Calculated properties

[DFT-PBEsol] FeLa2BiO6 (space group R-3), -0.8% uniaxial strain parallel to [1-100]: maximum spin magnetic moment on a single atom = 3.742 μB, energy relative to the unstrained structure = 0.421 meV/atom, σ_uniaxial (tensile > 0) = -1.137 GPa
[DFT-r2SCAN] Li2MgMn3O8 (space group R-3m), uniaxially strained by +2.4% along [0001], zero transverse strain: maximum spin magnetic moment on a single atom = 2.874 μB [expt.: unstrained Li2MgMn3O8 (cation-ordered cubic spinel, P4332): ordered moment 3 μB (powder, for Mn, 1.8 K, SQUID magnetisation isotherm up to 7 T)]
[DFT-r2SCAN] Rb2Mn2O3F2 (space group C2/m): maximum spin magnetic moment on a single atom = 3.770 μB
[DFT-PBEsol] ordered MnS0.5Te0.5 (space group Pm), -0.75% uniaxial strain parallel to [100]: maximum spin magnetic moment on a single atom = 3.501 μB, energy relative to the unstrained structure = 0.155 meV/atom, σ_uniaxial (tensile > 0) = -0.346 GPa
[DFT (LDA)] PtCo3SnS2 (space group R-3m): maximum spin magnetic moment on a single atom = 0.672 μB
[r2SCAN+rVV10] H4FeNiO4 (space group P2/m): maximum spin magnetic moment on a single atom = 3.497 μB
[PBE+U] Sr3MnSi2O8 (space group C2/c): maximum spin magnetic moment on a single atom = 4.620 μB
[DFT-PBE] Pd3Ni4 (space group R-3m), spins alternating (11-20) planes: maximum spin magnetic moment on a single atom = 0.532 μB, ΔE relative to the ferromagnetic (FM) start = 60.50 meV per Ni atom
[optB88-vdW] Co3O4 (space group Fd-3m): maximum spin magnetic moment on a single atom = 2.241 μB [expt.: ordered moment 3.26 μB (spinel, powder, for Co, 4.2 K, neutron diffraction)]
[r2SCAN+rVV10] Fe2SbPSe6, two-dimensional (2D) nanosheet: maximum spin magnetic moment on a single atom = 1.146 μB
[PBE+U] LaFeTlO4 (space group Cmme): maximum spin magnetic moment on a single atom = 4.160 μB
[DFT-HSE06] V2SbTe (space group P-6m2) (remark: not the ground state): maximum spin magnetic moment on a single atom = 2.318 μB